First-principles data

In experiments on HfB2 (P6/mmm), the shear modulus is 223 GPa (ceramic) and the Young's modulus is 500 GPa (polycrystal). At the r²SCAN level, AlB2-type HfB₂ in P6/mmm shows a density of states within about 0.2 eV of the Fermi level of 0.097 states/eV per atom, a shear modulus (Hill average) of 253.1 GPa, a Young's modulus (Hill average) of 571.6 GPa, an elastic constant C11 of 621.2 GPa, an elastic constant C12 of 65.99 GPa and an elastic constant C13 of 121.9 GPa.